DFT results

PBE+D3(BJ) run on Zn2NBr in No. 156 finished: density ρ = 5.286 g/cc, mean nearest-neighbour distance = 2.089 Å, length of lattice vector a = 3.497 Å, lattice constant c = 6.665 Å, mean Br-site bond distance (CN = 3) = 2.555 Å
r²SCAN run on SrSi2 in R-3m finished: density ρ = 3.293 g/cc, mean nearest-neighbour distance = 2.675 Å, length of lattice vector a = 3.954 Å, lattice constant c = 32.13 Å, mean Sr-site bond distance (CN = 7) = 3.216 Å [measured: SrSi2 (phase not stated): density 3.35 g/cm³ (cubic)]
PBE run on SiO2 in Fd-3m, -2% biaxial strain in the (110) plane finished: density ρ = 1.966 g/cc, mean nearest-neighbour distance = 1.602 Å, shortest Si–neighbor distance in the first coordination shell = 1.597 Å, d_max from Si to its first coordination shell = 1.610 Å, lattice strain perpendicular to the (110) planes = 1.770 % [measured: unstrained SiO2 (β-cristobalite, Fd-3m): density 2.19 g/cm³]
PBE run on OsSeTe in No. 31 finished: density ρ = 10.33 g/cc, mean nearest-neighbour distance = 2.557 Å, length of lattice vector a = 3.980 Å, lattice constant b = 5.124 Å, lattice constant c = 6.254 Å, mean Os-site bond distance (CN = 6) = 2.582 Å
PBE run on CoAl3 intermetallic in No. 166 finished: density ρ = 4.038 g/cc, mean nearest-neighbour distance = 2.543 Å, length of lattice vector a = 2.833 Å, lattice constant c = 24.83 Å, mean Co-site bond distance (CN = 6) = 2.447 Å
r²SCAN run on cadmium aluminum thallium telluride (CdAlTlTe4) in No. 82 finished: density ρ = 5.816 g/cc, mean nearest-neighbour distance = 2.705 Å, length of lattice vector a = 6.224 Å, lattice constant c = 12.59 Å, mean Tl-site bond distance (CN = 4) = 2.898 Å
PBE+D3(BJ) run on Al3B5P8 in No. 6 finished: density ρ = 2.714 g/cc, mean nearest-neighbour distance = 1.985 Å, length of lattice vector a = 5.796 Å, lattice constant b = 3.197 Å, lattice constant c = 12.64 Å, angle between the a and c axes of the conventional cell = 91.60 deg
PBE run on Lu6AuIn intermetallic in No. 200 finished: density ρ = 10.89 g/cc, mean nearest-neighbour distance = 3.040 Å, length of lattice vector a = 5.921 Å, mean In-site bond distance (CN = 12) = 3.312 Å
PBEsol run on gallium aluminum oxide (GaAlO3) in No. 221 finished: density ρ = 4.996 g/cc, mean nearest-neighbour distance = 1.969 Å, length of lattice vector a = 3.637 Å, mean Ga-site bond distance (CN = 12) = 2.571 Å
PBE+D3(BJ) run on silver indium chloride (AgInCl4) in No. 12 finished: density ρ = 4.020 g/cc, mean nearest-neighbour distance = 2.563 Å, length of lattice vector a = 11.84 Å, lattice constant b = 3.819 Å, lattice constant c = 6.815 Å
LDA run on platinum zinc antimonide (PtZnSb2) in No. 164 finished: density ρ = 10.04 g/cc, mean nearest-neighbour distance = 2.654 Å, length of lattice vector a = 4.351 Å, lattice constant c = 5.087 Å, mean Sb-site bond distance (CN = 6) = 2.817 Å
PBEsol run on copper gallium aluminum sulfide (Cu2GaAlS4) in No. 82 finished: density ρ = 4.019 g/cc, mean nearest-neighbour distance = 2.273 Å, length of lattice vector a = 5.272 Å, lattice constant c = 10.47 Å, mean S-site bond distance (CN = 4) = 2.277 Å
PBE run on Pd5Ga3 in Pbam finished: density ρ = 10.23 g/cc, mean nearest-neighbour distance = 2.579 Å, length of lattice vector a = 5.542 Å, lattice constant b = 10.74 Å, lattice constant c = 4.043 Å, mean Ga-site bond distance (CN = 12) = 2.807 Å [measured: a = 5.42, b = 10.51, c = 4.03 Å (diffraction, on the paper's own axes)]
PBE+D3(BJ) run on tungsten vanadium selenide (WVSe4) in No. 164 finished: density ρ = 7.798 g/cc, mean nearest-neighbour distance = 2.507 Å, length of lattice vector a = 3.286 Å, lattice constant c = 25.09 Å, mean V-site bond distance (CN = 6) = 2.478 Å
PBEsol run on RuNi intermetallic in No. 12 finished: density ρ = 11.12 g/cc, mean nearest-neighbour distance = 2.522 Å, length of lattice vector a = 8.543 Å, lattice constant b = 2.592 Å, lattice constant c = 4.382 Å, angle between the a and c axes of the conventional cell = 100.5 deg
PBEsol run on W7Ru in P-4m2 finished: density ρ = 18.39 g/cc, mean nearest-neighbour distance = 2.569 Å, length of lattice vector a = 4.994 Å, lattice constant c = 5.025 Å, mean Ru-site bond distance (CN = 14) = 2.911 Å
PBEsol run on lanthanum niobium oxide (LaNbO4) in No. 115 finished: density ρ = 6.642 g/cc, mean nearest-neighbour distance = 2.148 Å, length of lattice vector a = 3.600 Å, lattice constant c = 5.705 Å, mean La-site bond distance (CN = 4) = 2.278 Å [measured: LaNbO4 (monoclinic, C2/c): density 5.906 g/cm³ (powder, X-ray density, XRD unit cell)]
PBEsol run on indium gallium aluminum antimonide (In3Ga2AlSb6) in No. 156 finished: density ρ = 5.445 g/cc, mean nearest-neighbour distance = 2.715 Å, length of lattice vector a = 4.451 Å, lattice constant c = 22.07 Å, mean Sb-site bond distance (CN = 4) = 2.738 Å
PBEsol run on MnPtNi6 intermetallic in No. 225, uniaxial [001] strain of +2.25% finished: density ρ = 10.98 g/cc, mean nearest-neighbour distance = 2.499 Å, shortest Ni–neighbor distance in the first coordination shell = 2.499 Å, d_max from Ni to its first coordination shell = 2.538 Å, average lateral strain = -0.788 %
PBEsol run on TiS2 in P63/mmc, at 4 GPa finished: density ρ = 3.618 g/cc, mean nearest-neighbour distance = 2.399 Å, minimum nearest-neighbour distance for Ti = 2.399 Å [measured: TiS2 (P-3m1) at ambient pressure: density 3.28 g/cm³]
PBEsol run on yttrium scandium oxide (YScO3) in No. 161 finished: density ρ = 4.785 g/cc, mean nearest-neighbour distance = 2.089 Å, length of lattice vector a = 5.536 Å, lattice constant c = 14.27 Å, mean Sc-site bond distance (CN = 6) = 2.115 Å [measured: YScO3 (perovskite, Pnma): density 4.931 g/cm³ (from unit-cell volume)]
r²SCAN run on Al2Pd3 in Fmmm finished: density ρ = 8.656 g/cc, mean nearest-neighbour distance = 2.560 Å, length of lattice vector a = 4.306 Å, lattice constant b = 4.310 Å, lattice constant c = 15.43 Å, mean Al-site bond distance (CN = 12) = 2.749 Å
PBEsol run on Ga5P2As3 in No. 160 finished: density ρ = 4.880 g/cc, mean nearest-neighbour distance = 2.392 Å, length of lattice vector a = 3.939 Å, lattice constant c = 48.26 Å, mean Ga-site bond distance (CN = 4) = 2.413 Å
r²SCAN run on tungsten selenide (WSe3) in No. 113 finished: density ρ = 4.456 g/cc, mean nearest-neighbour distance = 2.294 Å, length of lattice vector a = 12.62 Å, lattice constant c = 3.936 Å, avg. 1NN shell distance (Se site) = 2.841 Å
PBE run on 2H-InAgO2 in No. 194 finished: density ρ = 6.892 g/cc, mean nearest-neighbour distance = 2.127 Å, length of lattice vector a = 3.338 Å, lattice constant c = 12.72 Å, mean In-site bond distance (CN = 6) = 2.209 Å
PBEsol run on cesium gold bromide (Cs2AuBr4) in No. 139 finished: density ρ = 5.101 g/cc, mean nearest-neighbour distance = 2.926 Å, length of lattice vector a = 5.451 Å, lattice constant c = 17.14 Å, avg. 1NN shell distance (Br site) = 2.686 Å
PBEsol run on lutetium copper sulfide (Lu2CuS4) in No. 139 finished: density ρ = 6.847 g/cc, mean nearest-neighbour distance = 2.396 Å, length of lattice vector a = 4.300 Å, lattice constant c = 14.21 Å, mean Lu-site bond distance (CN = 9) = 2.950 Å
PBE run on TlO4Cl in F-43m, +1.5% biaxial strain in the (001) plane finished: density ρ = 4.184 g/cc, mean nearest-neighbour distance = 1.764 Å, shortest O–neighbor distance in the first coordination shell = 1.472 Å, d_max from O to its first coordination shell = 1.472 Å, lattice strain perpendicular to the (001) planes = -1.490 % [measured: unstrained TlO4Cl (rhombic, Pnma): density 4.959 g/cm³ (298 K)]
rVV10 run on Pb4SOSeTe in No. 6 finished: density ρ = 7.498 g/cc, mean nearest-neighbour distance = 2.681 Å, length of lattice vector a = 4.429 Å, lattice constant b = 4.297 Å, lattice constant c = 12.69 Å, angle between the a and c axes of the conventional cell = 96.29 deg
PBE run on bismuth barium niobium oxide (BiBa2NbO6) in No. 123 finished: density ρ = 6.897 g/cc, mean nearest-neighbour distance = 2.268 Å, length of lattice vector a = 4.328 Å, lattice constant c = 8.645 Å, mean Bi-site bond distance (CN = 4) = 2.164 Å
PBEsol run on pyrochlore Mn2Y2O7, (110) biaxial strain, ε = -1% finished: density ρ = 5.618 g/cc, mean nearest-neighbour distance = 1.956 Å, shortest Mn–neighbor distance in the first coordination shell = 1.888 Å, d_max from Mn to its first coordination shell = 1.912 Å, lattice strain perpendicular to the (110) planes = 0.751 %
PBE run on indium vanadium carbide (InVC2) in No. 160 finished: density ρ = 5.587 g/cc, mean nearest-neighbour distance = 1.960 Å, length of lattice vector a = 3.440 Å, lattice constant c = 16.51 Å, mean In-site bond distance (CN = 4) = 2.224 Å